Simulation summary

When orthorhombic Ta2WSi6 [C222] is calculated with GGA-PBEsol, the lattice constant a is 4.699 Å, the lattice constant b is 8.214 Å, the lattice constant c is 6.521 Å, the density is 9.424 g/cm³, the mean distance to the nearest neighbour is 2.547 Å and the shortest distance between two atoms is 2.532 Å.
When the Sn_Bi defect in rhombohedral NaBiTe2 [R-3m] (site fraction 1/7) is calculated with GGA-PBE, the lattice constant a is 4.490 Å, the lattice constant c is 22.96 Å, the mean distance from the doped site to its 6 nearest neighbours is 3.118 Å and the change in volume per atom is -0.655 %.
When Pb2SSe [P4/nmm] is calculated with rev-vdW-DF2, the lattice constant a is 4.289 Å and the lattice constant c is 12.15 Å.
We ran GGA-PBE on cristobalite-type boron arsenate and found that its lattice constant a is 4.577 Å, its lattice constant c is 6.862 Å, its density is 3.458 g/cm³, its mean distance to the nearest neighbour is 1.519 Å and its shortest distance between two atoms is 1.480 Å. When it is measured, a = 4.466, c = 6.814 Å (diffraction) and the density is 3.642 g/cm³.
When C substituting for B in V5B2Si [I4/mcm] (25% C) is calculated with r²SCAN, the lattice constant a is 5.727 Å, the lattice constant c is 10.67 Å, the mean distance from the doped site to its nearest neighbour is 1.883 Å and the change in volume per atom is -1.460 %.
When Zn3STe2 [F222] is calculated with GGA-PBE, the lattice constant a is 5.954 Å, the lattice constant b is 5.956 Å, the lattice constant c is 17.72 Å, the density is 5.110 g/cm³, the mean distance to the nearest neighbour is 2.542 Å and the mean distance from S to its 4 nearest neighbours is 2.441 Å.
We ran DFT-LDA on tetragonal Sr2TiRuO6 [P4/mmm] and found that its lattice constant a is 5.477 Å and its lattice constant c is 3.813 Å.
When the Ge_Ga defect (site 2 of 2) in monoclinic ordered In0.25Ga0.5Al0.25P [Cm] (Ge doping level: 12.5%) is calculated with r²SCAN, the lattice constant a is 14.60 Å, the lattice constant b is 3.922 Å, the lattice constant c is 6.841 Å, the mean distance from the doped site to its 4 nearest neighbours is 2.428 Å and the change in volume per atom is 0.401 %.
When the Pb_Mo defect (next to 4 Nb and 4 W) in tetragonal NbW2Mo2 [I4mm] (Pb doping level: 25%) is calculated with GGA-PBE, the lattice constant a is 3.213 Å, the lattice constant c is 16.61 Å, the mean distance from the doped site to its 8 nearest neighbours is 2.905 Å and the change in volume per atom is 4.878 %.
When Al5N3As2 [I-4m2] is calculated with GGA-PBE, the lattice constant a is 3.528 Å, the lattice constant c is 23.66 Å, the density is 3.685 g/cm³, the mean distance to the nearest neighbour is 2.100 Å and the shortest distance between two atoms is 1.976 Å.
We ran r²SCAN+D3(BJ) on monoclinic InTeI [P2_1/c] and found that its lattice constant a is 8.141 Å, its lattice constant b is 7.750 Å, its lattice constant c is 8.424 Å, its density is 5.181 g/cm³, its mean distance to the nearest neighbour is 2.756 Å and its β of the conventional cell is 117.0 °. When it is measured, a = 8.076, b = 7.731, c = 8.407 Å (on the paper's own axes) and the density is 5.07 g/cm³ (monoclinic, experimental density, not X-ray).
When tetragonal InPb [I-4m2] is calculated with GGA-PBEsol, the lattice constant a is 5.969 Å, the lattice constant c is 3.226 Å, the density is 9.304 g/cm³, the mean distance to the nearest neighbour is 3.092 Å and the mean distance from Pb to its 6 nearest neighbours is 3.136 Å.